crystal	space group	system	functional	remark	highest optical phonon frequency at Γ [cm⁻¹]	measured
SbP<sub>3</sub>O<sub>4</sub>F<sub>4</sub>	P1, #1	-	r²SCAN+D3(BJ)	without LO-TO splitting	1003	-
Pd<sub>2</sub>Ga<sub>2</sub>Ge	P-3m1, #164	-	HSE06	without LO-TO splitting	216	-
Cs<sub>3</sub>AgTe	P6<sub>3</sub>/m, #176	-	r2SCAN	without LO-TO splitting	141	-
CoPdCu<sub>2</sub>N	P4/mmm, #123	-3% isotropic strain within the (001) plane	r2SCAN	without LO-TO splitting	660	-
VRh	P4/mmm	-	HISS+SOC	without LO-TO splitting	281	-
infinite-layer CaCuO<sub>2</sub>	-	(100) plane strained biaxially by +3%, remaining dimensions unchanged	r2SCAN	without LO-TO splitting	589	CaCuO2 (infinite-layer, P4/mmm): highest zone-centre phonon 573 cm⁻¹ (film, 300 K, infrared reflectivity)
WHf<sub>3</sub>S<sub>8</sub>	P-6m2, #187	-	LDA	without LO-TO splitting	410	-
MgAl<sub>4</sub>As<sub>4</sub>Se	R3m, #160	-	r2SCAN	without LO-TO splitting	387	-
ordered In<sub>0.5</sub>Ga<sub>0.5</sub>S	R3m, #160	uniaxially strained by -0.5% along [0001]	rVV10	without LO-TO splitting	316	-
SnGe<sub>5</sub>P<sub>6</sub>	Cm, #8	at 6 GPa	rVV10	without LO-TO splitting	375	-
Mg<sub>3</sub>Zr<sub>4</sub>Al	P4/mmm, #123	-	HSE06	without LO-TO splitting	275	-
In<sub>4</sub>Au<sub>4</sub>BiSb<sub>3</sub>	P-43m, #215	-	r2SCAN	without LO-TO splitting	134	-